Simulation summary

hexagonal CaCuAs (P-62m, #189) | r²SCAN | average volume per atom: 18.8 Å3/atom
monoclinic Ga₂Ge₂O₇ (C2/c, #15) | PBEsol | average volume per atom: 12.1 Å3/atom
Cd4As3P5 (P1) | r²SCAN | average volume per atom: 24.9 Å3/atom
monoclinic ScInLa₂Se₆ (Pm, #6) | HSE06 | average volume per atom: 28.1 Å3/atom
monoclinic TiSn₃S₇Se (Pm, #6) | rev-vdW-DF2 | average volume per atom: 22.6 Å3/atom
monoclinic In₃AlGaP₂As₃ (Pm, #6) | HSE06 | average volume per atom: 25.1 Å3/atom
tetragonal HfMoN (P4/nmm, #129) | r²SCAN | average volume per atom: 13.1 Å3/atom
hexagonal Mg₃Y₃RhAgAu (P-6, #174) | PBEsol | average volume per atom: 21.7 Å3/atom
Gd2S3-type Y2O3 (Pnma) | PBEsol | average volume per atom: 12.5 Å3/atom [measured: Y2O3 (Ia-3): volume = 14.87 Å³/atom (diffraction)]
cubic Mo₁₂RhPb₃ (Fm-3, #202) | PBEsol | average volume per atom: 16.3 Å3/atom
monoclinic Zr₂Ti₂CuAg (Pm, #6) | PET-OMat-S (machine-learned potential) | average volume per atom: 18.5 Å3/atom
tetragonal K₂SrCdBi₂ (P-4m2, #115) | B1WC | average volume per atom: 37.4 Å3/atom
Ni2AgSn (Ama2) | PBEsol | average volume per atom: 14.3 Å3/atom
tetragonal KCo₂Se₂ (I4/mmm, #139) | HSE06 (remark: doubtful: it relaxed to a cell whose proportions differ from the given one's by over 8%) | average volume per atom: 22.0 Å3/atom
tetragonal Rh₅Al (P4/mmm, #123) | PET-OMat-S (machine-learned potential) | average volume per atom: 13.9 Å3/atom
tetragonal Rh₂Ni₂AsP (P4mm, #99) | r²SCAN | average volume per atom: 12.5 Å3/atom
orthorhombic Nb₃N (Pnma, #62) | PBEsol | average volume per atom: 14.8 Å3/atom
Mo3W (Fm-3m) | SevenNet-0 (machine-learned potential) | average volume per atom: 16.0 Å3/atom
cubic Sr₃AlO (Pm-3m, #221) | vdW-DF-cx | average volume per atom: 27.0 Å3/atom
monoclinic ordered In₀.₅Al₀.₅S (C2/m, #12) | SevenNet-0 (machine-learned potential) | average volume per atom: 27.5 Å3/atom
Ta4GaTe4S4 (F-43m) | HSE06 | average volume per atom: 24.6 Å3/atom
monoclinic HfZr₄In (P2/m, #10) | PET-OMat-S (machine-learned potential) | average volume per atom: 22.7 Å3/atom
monoclinic In₄AlGa₃N₂As₆ (Cm, #8) | PET-OMat-S (machine-learned potential) | average volume per atom: 22.7 Å3/atom
monoclinic IrBiO₄ (P2₁/c, #14) | r²SCAN | average volume per atom: 12.6 Å3/atom